Computed values

monoclinic CoGe in C2/m, +3% biaxial strain in the (001) plane / PBEsol / calculated band gap 0.00 eV; vs experiment: unstrained CoGe (P213): band gap = 0 eV (metallic, no gap)
InGa3Se3S in P3m1, +1.5% shear strain between [11-20] and [0001] / PBE+D3(BJ) / calculated band gap 0.57 eV
rhombohedral La4Y2O9 in R3, no. 146, +1% biaxial (0001) strain at constant perpendicular cell length / B3LYP+D3(BJ)-ATM / calculated band gap 5.84 eV
orthorhombic ordered Sn0.5Ge0.5Se0.5Te0.5 in Pmn21, no. 31 / HSE06@PBE / calculated band gap 0.57 eV